Calculated properties

When VMo (Pm-3m, no. 221) is calculated with DFT (PBEsol), the density of states within about 0.4 eV of the Fermi energy is 0.823 states/eV per atom, the arithmetic mean of the Voigt and Reuss shear moduli is 77.28 GPa, the Young's modulus E in the Hill approximation is 209.7 GPa, the largest normal-mode wavenumber at the simulation cell's Brillouin-zone center is 300.9 cm-1, the alloy formation energy referenced to the Im-3m phases of molybdenum and vanadium is -125.1 meV per atom and the Poisson's ratio (Hill) is 0.357.

When Zn7S2Se3Te2 (R3m, no. 160) is calculated with DFT (PBEsol), the elastic stiffness c13 is 36.84 GPa, the elastic stiffness c33 is 116.5 GPa, the elastic stiffness c44 is 24.14 GPa, the Poisson's ratio (Hill) is 0.303, the longitudinal sound speed in the polycrystalline material is 4.363 km/s and the polycrystalline shear wave velocity is 2.320 km/s.

We ran TASK on Cs3Ag2I (P4/mmm) and found that its harmonic average of the effective mass of holes over crystal directions is 0.416 mₑ.

When PdRuF6 (R-3, no. 148) (ε_biax = -0.5% in the (0001) plane) is calculated with r2SCAN meta-GGA (remark: doubtful: two programs disagree under PBEsol), the density of states within about 0.2 eV of the Fermi energy is 0.551 states/eV per atom.

In experiments on SiC (P3m1) at ambient pressure, the volume is 10.34 Å³/atom (diffraction). We ran OFR2 on 10H-silicon carbide (P3m1, no. 156) (pressurized to 8 GPa) and found that its average volume per atom is 10.1 A^3/atom.

We ran DFT-LDA on Zn2Sn2Bi3As (C2, no. 5) and found that its min. optical phonon freq. at Γ (imag. as negative) is 35.37 cm-1.

We ran PET-OMat-S (machine-learned potential) on TaW2VP4 (P-6m2, no. 187) (remark: without LO-TO splitting) and found that its highest optical phonon frequency at Γ is 420 cm-1.

Measurements on unstrained SiO2 (P3221) find a highest zone-centre phonon of 1157 cm⁻¹ (1.5 K, infrared reflectivity fit). When α-quartz silicon dioxide (P3221, no. 154) (ε_biax = -2% in the (0001) plane) is calculated with DFT (PBEsol) (remark: without LO-TO splitting), the highest optical phonon frequency at Γ is 1130 cm-1.

In experiments on BaO2 (I4/mmm), the volume is 16.52 Å³/atom (diffraction). We ran HSE06 hybrid DFT on BaO2 (barium peroxide) (Immm, no. 71) and found that its average volume per atom is 18.3 A^3/atom.

We ran MACE-MPA-0 (machine-learned potential) on LaScNi2Sn2 (P-3m1) (+2.25% shear strain between [11-20] and [0001]) and found that its min. optical phonon freq. at Γ (imag. as negative) is 60.10 cm-1.

When Cs2AuH (R-3m) is calculated with DFT (PBEsol), the εs is 8.6.

When Rh2ZnGe (P4/mmm, no. 123) is calculated with AM05, the density of states within about 0.2 eV of the Fermi energy is 0.378 states/eV per atom and the average Fermi velocity is 4.550 10⁵ m/s.

We ran r2SCAN meta-GGA on Mg4Te3O (P-43m) and found that its density is 3.912 g/cm^3, its mean NN distance is 2.344 Å, its cell length a is 5.949 Å and its mean radius of the first coordination shell around the magnesium site is 2.082 Å.

When Mo5Nb3 (P4/mmm, no. 123) (at the lattice parameters of Ta5Nb3) is calculated with DFT (PBEsol), the ab-plane electron-phonon resistivity at room temperature is 5.426 μΩ cm, the e-ph resistivity at room temperature (I ∥ c) is 7.473 μΩ cm, the electron-phonon coupling strength λ is 0.227 and the electron mean free path λ (300 K) is 17.01 nm.

We ran DFT (PBEsol) on Mg3Pb2HgS6 (P3m1, no. 156) and found that its heat of formation is -0.82 eV per atom.

When Mg2HfZr7Zn2 (I4mm, no. 107) (under uniaxial strain of +2% in the [001] direction) is calculated with r2SCAN meta-GGA, the cell length a is 4.516 Å, the c-axis length is 25.69 Å, the density is 6.315 g/cm^3, the mean NN distance is 3.023 Å, the smallest first-neighbour distance of hafnium is 2.896 Å and the maximum first-shell Hf–neighbour separation r_max is 3.194 Å.

We ran DFT (PBEsol) on Sc3As2Bi (P-3m1, no. 164) and found that its density is 6.284 g/cm^3, its mean NN distance is 2.738 Å, its cell length a is 3.886 Å, its c-axis length is 9.973 Å and its average distance from the Sc site to its 6 nearest neighbors is 2.798 Å.

When Ba2TiSnO6 (Fm-3m) (at 3 GPa) is calculated with MS1, the average volume per atom is 13.3 A^3/atom.

We ran r2SCAN+D4+SOC on InAl3P2Sb2 (R3m, no. 160) and found that its harmonic average of the effective mass of holes over crystal directions is 0.231 mₑ.

When K2H2TeS (Cm) is calculated with r2SCAN meta-GGA, the average volume per atom is 25.5 A^3/atom.

When PdNiP (P-62m, no. 189) is calculated with rVV10, the average volume per atom is 13.1 A^3/atom.

We ran DFT (PBEsol) on VFe4AlSi2 (R-3m, no. 166) and found that its bulk modulus B0 is 257 GPa.

When Ba2Te2Se3S (Fmm2) is calculated with DFT-LDA (remark: doubtful: it includes the strain energy of another functional's geometry), the mixing enthalpy with respect to P4mm BaTeSe2 and P4mm BaTeS2 is 7.035 meV per atom.

We ran MACE-MPA-0 (machine-learned potential) on Zr2GaS4 (P2/m, no. 10) and found that its heat of formation is -1.28 eV per atom.

Experiment gives unstrained TaP (I41md) a highest zone-centre phonon of 411 cm⁻¹ (single crystal, Raman at room temperature). We ran vdW-DF2 on TaP (tantalum phosphide) (I41md, no. 109) (ε_biax = -1.6% in the (001) plane) (remark: without LO-TO splitting) and found that its highest optical phonon frequency at Γ is 386 cm-1.

We ran r2SCAN+rVV10 on Pt2Au3 (R-3m, no. 166) ((0001) in-plane biaxial strain of +2%, no out-of-plane cell relaxation) and found that its density of states within about 0.2 eV of the Fermi energy is 0.464 states/eV per atom.

We ran HISS on BeAg2GeSe4 (I-42m, no. 121) and found that its harmonic average of the effective mass of holes over crystal directions is 0.329 mₑ.

Experiment gives GaAs (P63mc) a highest zone-centre phonon of 267 cm⁻¹ (nanostructure, Raman scattering at room temperature). We ran r2SCAN meta-GGA on wurtzite GaAs (P63mc) (remark: without LO-TO splitting) and found that its highest optical phonon frequency at Γ is 266 cm-1.

When Zr3C2 (P-3m1) (-1.5% biaxial strain in the (11-20) plane) is calculated with PET-MAD-S 1.6 (machine-learned potential), the energy difference ΔE with respect to the unstrained lattice is 5.860 meV per atom and the average in-plane stress (tensile positive) is -3.991 GPa.

When MgPb5SSe5 (P2/m, no. 10) ((001) in-plane biaxial strain of +4.5%, no out-of-plane cell relaxation) is calculated with DFT (PBEsol) (remark: without LO-TO splitting), the highest optical phonon frequency at Γ is 191 cm-1.

We ran DFT (PBEsol) on TiSi3C4 (Pmm2) (+1% biaxial strain in the (001) plane, other dimensions held) (remark: without LO-TO splitting) and found that its highest optical phonon frequency at Γ is 810 cm-1.

Experimentally, In2S3 (β, tetragonal, spinel type, I41/amd) has a smallest direct gap of 2.03 eV. When In2S3 (indium sulphide) (Pbcn, no. 60) is calculated with evGW0@r2SCAN, the calculated minimum direct band gap is 1.472 eV.